| formula | space group | case | theory | cell volume per atom [Å³/atom] | observed |
|---|---|---|---|---|---|
| tetragonal SrLiN | #107 | - | PET-OMAD-S+D3(BJ) (machine-learned potential) | 14.8 | - |
| orthorhombic Cd$_2$HgZnS$_4$ | #25 | - | MACE-MPA-0 (machine-learned potential) | 24.8 | - |
| 6H-SiC | P63mc | - | r2SCAN | 10.3 | volume = 10.36 Å³/atom (6-layer polytype, diffraction) |
| InSbO3 | R3m | at 1.5 GPa | SevenNet-0 (machine-learned potential) | 16.1 | - |
| orthorhombic SrO$_2$ | #71 | - | PBEsol | 14.9 | SrO2 (I4/mmm): volume = 13.76 Å³/atom (diffraction) |
| YSH | P-6m2 | -0.8% biaxial strain in the (11-20) plane | AM05 | 14.4 | - |
| Pt2AgGa | P4/mmm | - | PBEsol | 15.1 | - |
| monoclinic Ca$_6$S$_5$Se | #12 | - | r2SCAN | 23.6 | - |
| Si3Ge2Sn | I-4m2 | at 1 GPa | PET-MAD-S 1.6 (machine-learned potential) | 22.9 | - |
| CuAl2-type FeGe$_2$ | - | at a pressure of 9 GPa | PBEsol | 13.0 | - |
| wurtzite SiGe | P63mc | - | Tersoff (force field) | 21.3 | - |
| tetragonal PtAl$_4$Ge | #123 | - | r2SCAN | 17.8 | - |
| orthorhombic ordered InP$_{0.4}$Sb$_{0.6}$ | #44 | - | PET-MAD-S 1.6 (machine-learned potential) | 30.9 | - |
| MgHgSn2P4 | I-4 | -1.6% uniaxial strain along [001] | HSE06 | 25.0 | - |
| orthorhombic Ti$_2$Nb$_2$CN$_3$ | #44 | - | PET-OMat-S (machine-learned potential) | 10.5 | - |
| RbLaIn2Cl6 | R3 | +0.8% biaxial strain in the (10-10) plane | PBEsol | 35.3 | - |